[PET-OMat-S (machine-learned potential)] YScCu2 in #225: wavenumber of the lowest-lying optical phonon at the Brillouin zone centre (negative if imaginary) = 71.79 cm⁻¹
[r²SCAN] Ga2Al3Sb3As2 in #44: m_h* (harmonic average over directions) = 0.265 m₀
[r²SCAN] Tl2H2I3Br in #42, ε_biax = +1% in the (001) plane, all other strains zero: strain energy E_s = 0.647 meV per atom, mean in-plane stress (negative in compression) = 0.306 GPa
[PET-MAD-S 1.6 (machine-learned potential)] HfZrB4 in #51, 2/2 superlattice: arithmetic mean of the Voigt and Reuss shear moduli = 202.8 GPa, E_VRH = 450.6 GPa, Poisson's ratio ν_H in the Hill approximation = 0.111, v_L (polycrystal) = 7.328 km/s, isotropic aggregate V_S = 4.847 km/s, θ_D^el = 732.1 K [experiment: HfZrB4 (alloy, P6/mmm): Young's modulus 528.2 GPa (98% dense, micro-indentation)]
[GGA-PBEsol] Y3Rh2Ag in #123: bulk modulus B_0 = 97 GPa
[DFT-LDA] Ga2AlN2As in #156: average DOS within approximately ±0.4 eV of the Fermi level = 0.126 states/eV per atom
[r²SCAN] WHfZrO6 in #149: cell volume per atom = 11.8 Å^3/atom
[r²SCAN] ScPt2Zn3 in #191, (0001) in-plane biaxial strain of +1%: cell volume per atom = 16.3 Å^3/atom
[LAK] Li5Cu in #123: average DOS within approximately ±0.2 eV of the Fermi level = 0.394 states/eV per atom
[r²SCAN+D3(BJ)] Be4SO3 in #38 (remark: without LO-TO splitting): ω_max(Γ) = 924 cm⁻¹
[MACE-MPA-0 (machine-learned potential)] Ti2Ag in #139, under uniaxial strain of -1% in the [100] direction (remark: without LO-TO splitting): ω_max(Γ) = 283 cm⁻¹
[HSE] InAl2P2Bi in P3m1, on the lattice of InAl2P2Sb: average DOS within approximately ±0.2 eV of the Fermi level = 0.154 states/eV per atom
[MACE-MPA-0 (machine-learned potential)] VTiSi2C4 in P3m1: elastic modulus C44 = 48.26 GPa, Poisson's ratio ν_H in the Hill approximation = 0.310, v_L (polycrystal) = 8.393 km/s, isotropic aggregate V_S = 4.403 km/s, θ_D^el = 650.8 K
[GGA-PBEsol] Y4SiGeS2 in #119: computed bandgap energy = 0.00 eV
[r²SCAN] Hf3SnO8 in #121, (001) in-plane biaxial strain of +3.6%: wavenumber of the lowest-lying optical phonon at the Brillouin zone centre (negative if imaginary) = -42.25 cm⁻¹, orientationally averaged electronic relative permittivity ε_r,∞ = 4.771, zero-frequency electronic refractive index (directional average) = 2.184, n_e − n_o = -0.141
[GGA-PBEsol] WZrTi2N4 in Pmm2: cell volume per atom = 10.0 Å^3/atom
[BLYP] CaCu2GeSi in I4mm: formation energy from the elements = -0.35 eV atom⁻¹
[mBEEF] PtZn2In in I-4m2, on the lattice of PtAu2In: average DOS within approximately ±0.2 eV of the Fermi level = 0.258 states/eV per atom, mean Fermi velocity ⟨v_F⟩ = 9.013 10⁵ m/s
[r²SCAN-L] La3FeSb in P4mm: formation energy from the elements = -0.51 eV atom⁻¹
[PET-OMat-S (machine-learned potential)] ZrNi2Ag3 in #191, using the ZrNi2Zn3 cell parameters (remark: without LO-TO splitting): ω_max(Γ) = 424 cm⁻¹
[HSE] KLuS2 in P-3m1: lattice parameter a = 3.938 angstrom, c lattice constant = 7.531 angstrom, density ρ = 4.567 g/cm3, average nearest-neighbor distance = 2.842 angstrom, S–neighbour distance averaged over the 3 closest atoms = 2.715 angstrom
[DFT-LDA] Ga5Al2SbAs6 in #160: cell volume per atom = 23.0 Å^3/atom
[HSE] Y2CuAg in #38: average DOS within approximately ±0.2 eV of the Fermi level = 0.644 states/eV per atom, mean Fermi velocity ⟨v_F⟩ = 3.838 10⁵ m/s
[r²SCAN] Ga2AlNP2 in #156, (0001) in-plane biaxial strain of +3%: strain energy E_s = 19.63 meV per atom, mean in-plane stress (negative in compression) = 5.869 GPa